DFT results

- Ir7Zr (space group Fm-3m), ε_[110] = -2%, uniaxial: DFT-PBEsol volume 14.5 Å³ per atom
- C10H4N2S2 (space group P21/c): r²SCAN+D4 volume 12.3 Å³ per atom [observed: volume = 12.86 Å³/atom (293 K, diffraction)]
- F6IrZn (space group P-31c): DFT-PBEsol volume 12.3 Å³ per atom
- PPd2SnSr (space group I4mm), biaxial ε_∥ = -1.2%, (001) plane: DFT-PBEsol volume 19.9 Å³ per atom
- ordered RuPSe0.5S0.5 (space group P-1), P-1 configuration, 64% heteroatomic pairs: PET-OMAD-S (machine-learned potential) volume 15.4 Å³ per atom
- BaFeLaO6Ta (space group I-4): DFT-PBEsol volume 12.9 Å³ per atom
- In6O12W (space group R-3), biaxial ε_∥ = +1.6%, (10-10) plane: MACE-MPA-0 (machine-learned potential) volume 13.1 Å³ per atom [observed: unstrained In6O12W (R-3): volume = 12.19 Å³/atom (diffraction)]
- In2Ir2MgNiZr3 (space group Amm2): DFT-r2SCAN volume 18.4 Å³ per atom